Hg3InGa2C3 in P-62m by PBE (remark: doubtful: it includes the strain energy of another functional's geometry) -> formation energy 0.75 eV per atom
3C-silicon carbide in F-43m, no. 216, pressure: 10 GPa by PBE -> mean electronic relative permittivity 6.843, long-wavelength refractive index (mean over directions) 2.616, birefringence (extraordinary less ordinary index) 0.000 [experiment: SiC (3C, F-43m) at ambient pressure: electronic permittivity = 6.52 (index squared extrapolated to zero photon energy, refractive index extrapolation); SiC (moissanite, P63mc) at ambient pressure: size of the birefringence = 0.043 (synthetic); SiC (β, F-43m) at ambient pressure: refractive index = 2.576 (polycrystal, at 1152 nm, CVD)]
WC-type niobium nitride by AM05 -> volume 10.7 Å³ per atom [experiment: volume = 10.44 Å³/atom (diffraction)]
Sr2ZrTiO6 in Pmm2 by PBEsol -> formation energy -3.31 eV per atom
tetragonal ordered Cd<sub>0.5</sub>Zn<sub>0.5</sub>O in P-4m2, no. 115, [100] axis strained uniaxially by +1.5% by PET-MAD-S 1.6 (machine-learned potential) (remark: without LO-TO splitting) -> highest zone-center phonon frequency 495 cm⁻¹
hexagonal InBNAs in P-6m2, no. 187 by PBE+D3(BJ) -> volume 18.0 Å³ per atom
trigonal ordered Mg<sub>0.5</sub>Zn<sub>0.5</sub>Se in P3m1, no. 156 by vdW-DF2 -> volume 27.4 Å³ per atom
hexagonal SbVS<sub>4</sub> in P-6m2, no. 187, keeping the SbNbS<sub>4</sub> lattice by rev-vdW-DF2 -> net magnetic moment 0.13 μB per atom
BN in P63/mmc, +2% biaxial strain in the (0001) plane, other dimensions held by r2SCAN+rVV10 -> lowest optical phonon at the zone centre (negative if imaginary) 28.87 cm⁻¹
cubic manganese disulfide in Pa-3, no. 205, spin-polarized, FM by PBEsol -> formation energy -0.61 eV per atom [experiment: MnS2 (hauserite, Pa-3): formation enthalpy = -223.8 kJ/mol (298.15 K)]
orthorhombic MoZrV<sub>2</sub>Si<sub>4</sub> in Pmm2, no. 25 by PET-OMat-S (machine-learned potential) -> formation energy -0.29 eV per atom
hexagonal strontium digallide in P6/mmm, no. 191, [1-100] axis strained uniaxially by -1.5% by PET-MAD-S 1.6 (machine-learned potential) (remark: without LO-TO splitting) -> highest zone-center phonon frequency 234 cm⁻¹
orthorhombic NbW<sub>3</sub>S<sub>8</sub> in Pmm2, no. 25, keeping the NbW<sub>3</sub>Se<sub>8</sub> lattice by r2SCAN+rVV10 -> density of states within about 0.4 eV of the Fermi level 0.239 states/eV per atom
orthorhombic ordered Ga<sub>0.2</sub>Al<sub>0.8</sub>P in Imm2, no. 44, uniaxial [010] strain of +1%, laterally clamped by PBE0@PBE -> theoretical smallest direct gap 2.935 eV
YInAlN3 in Amm2 by PBEsol -> volume 12.3 Å³ per atom
tetragonal scandium tantalate in I-4m2, no. 119 by GW (G₀W₀@PBEsol) -> theoretical band gap 4.24 eV
orthorhombic ScSn<sub>2</sub>TaO<sub>6</sub> in Pmm2, no. 25 by SevenNet-0 (machine-learned potential) -> lowest optical phonon at the zone centre (negative if imaginary) -126.6 cm⁻¹
orthorhombic NaBSe<sub>2</sub> in Amm2, no. 38 by PBE -> elastic Debye temperature 181.9 K
cubic Nb<sub>3</sub>Ir in Pm-3n, no. 223 by PBE -> theoretical band gap 0.00 eV [experiment: band gap = 0 eV (A15, a metal, no gap)]
NiAs-type scandium monotelluride in P6<sub>3</sub>/mmc, no. 194, +3% (0001) biaxial strain, out-of-plane dimension fixed by AM05 (remark: doubtful) -> mean Fermi velocity 3.275 10⁵ m/s
rhombohedral CoCu in R-3m, no. 166, pressure: 10 GPa by PBEsol -> volume 10.4 Å³ per atom
orthorhombic Sn<sub>2</sub>GeSiO<sub>8</sub> in Cmm2, no. 35, [001] axis strained uniaxially by -3% by PBEsol -> energy relative to the unstrained cell 12.56 meV/atom, uniaxial stress, positive in tension -13.07 GPa
tetragonal AgLiBeS<sub>2</sub> in I-4m2, no. 119 by r2SCAN -> theoretical smallest direct gap 2.962 eV
tetragonal Pb<sub>2</sub>TiSnO<sub>6</sub> in P4/mmm, no. 123, P4/mmm ordering, 33% unlike pairs by PBEsol -> energy relative to the Fm-3m order 11.30 meV/atom